Calculated properties

chalcopyrite AgGaS₂ (I-42d), (110)-oriented surface, 8.0 Å thick film by HSE06@PBE → calculated Eg^dir 2.810 eV [observed: bulk AgGaS2 (chalcopyrite, I-42d): band gap = 2.73 eV (300 K)]
HfAuGa (P-6m2), (11-20)-oriented surface, 6.7 Å thick film by DFT (PBE) → calculated bandgap energy 0.0 eV
CsKTl₂F₆ (F-43m) by PET-OMAD-S (machine-learned potential) → cell volume per atom 21 Å³ per atom
TaC (F-43m), (110) surface, 11.8 Å film by DFT-LDA → γ_surf 2.6 J/m2 [observed: TaC (phase not stated): mean surface energy = 1.29 J/m² (1373 K)]
ZrTiSi₂ (Pmc2₁), (010)-oriented surface, 10.4 Å thick film by DFT-LDA → density of states N(E) averaged over approximately EF ± 0.2 eV 0.761 states/eV per atom
CoNi₄Cu (Cm) by MACE-MPA-0 (machine-learned potential) → G_VRH 82.31 GPa, modulus of elasticity (Hill average) 215.2 GPa, maximum zone-centre vibrational frequency of the computational cell 275.3 cm⁻¹, E_mix (ref. Co₅Cu and Ni₅Cu, both Cm) -10.22 meV atom⁻¹, νH 0.307, longitudinal wave velocity of the polycrystalline aggregate 5.755 km/s
CsPbCl₂Br (P4/mmm) by PBEsol+D3 → calculated bandgap energy 1.5 eV [observed: CsPbCl2Br (alloy, Pnma): band gap = 2.88 eV]
Al₂PAs (R3m), neutral vacant aluminum site (next to 1 As and 3 P), vs. pure elements, 28 atoms/cell by r2SCAN meta-GGA → defect formation energy 5.2 eV
fluorite-type CoSi₂ (Fm-3m) by DFT (PBE) → density of states N(E) averaged over approximately EF ± 0.4 eV 0.361 states/eV per atom
Ga2AsP (Cm), (010) surface, 5.9 Å film by rSCAN → electron affinity 4.6 eV
CrSn₂ (P6₂22), (0001)-oriented surface, 7.4 Å thick film by DFT (PBEsol) → E_vac − EF 4.2 eV
ScGaN₂ (P3m1), (11-20)-oriented surface, 5.0 Å thick film by r2SCAN meta-GGA → IP 4.5 eV